ZrWN2 (space group #174), substitutional Hf impurity at the Zr site (Hf_Zr) (3-fold site), dopant: Hf, 16.7%
functional: TPSS
near-Fermi-level density of states (DOS, window half-width ≈ 0.4 eV): 0.167 states/eV per atom

(100) HfGe surface (space group #63), film 9.3 angstroms in thickness
functional: HSE
calculated energy band gap: 0.00 eV
measured: bulk HfGe (Pnma): band gap = 0 eV (metallic, no gap)